At the r2SCAN+D3(BJ) level, hafnium zirconium tin selenide (HfZr2SnSe8) (Cm) shows a ΔE_f of -1.27 eV per atom. At the PBE+U level, FeNaS2O8 (P-3m1) shows a ΔE_f of -1.92 eV per atom. At the MACE-MPA-0 (machine-learned potential) level, CoNiSi2Bi2 (R3m) shows a ΔE_f of 0.15 eV per atom. According to PET-MAD-S 1.6 (machine-learned potential), copper gallium selenide (CuGa5Se8) (P-42m) has a ΔE_f of -0.67 eV per atom. According to PET-OMat-S (machine-learned potential), Fe5Ni (C2/m) has a ΔE_f of 0.02 eV per atom. According to DFT-PBEsol, the Ca-Mg compound CaMg2 (P63/mmc) has a ΔE_f of -0.12 eV per atom. Measurements on CaMg2 (P63/mmc) find a formation enthalpy of -39.7 kJ/mol (C14). At the DFT-PBE level, PdPtSbBi (P3m1) shows a ΔE_f of -0.35 eV per atom. At the DFT-PBE level, RuNi5Cu (P-6m2) shows a ΔE_f of 0.09 eV per atom. At the RPBE level, ordered Si0.1Ge0.9 (Imm2) shows a ΔE_f of 0.01 eV per atom. At the SevenNet-0 (machine-learned potential) level, lithium silver fluoride (Li2AgF6) (Cmmm) shows a ΔE_f of -1.71 eV per atom. According to DFT-PBE, copper iron tin sulfide (Cu2FeSnS4) (I-42m) has a ΔE_f of -0.34 eV per atom. In experiments on it, the formation enthalpy is -417.3 kJ/mol (298.15 K, calorimetry of reaction from binary sulfides). According to DFT-PBE, beta-Y2Si2O7 (C2/m) (remark: doubtful: it includes the strain energy of another functional's geometry) has a ΔE_f of -3.26 eV per atom.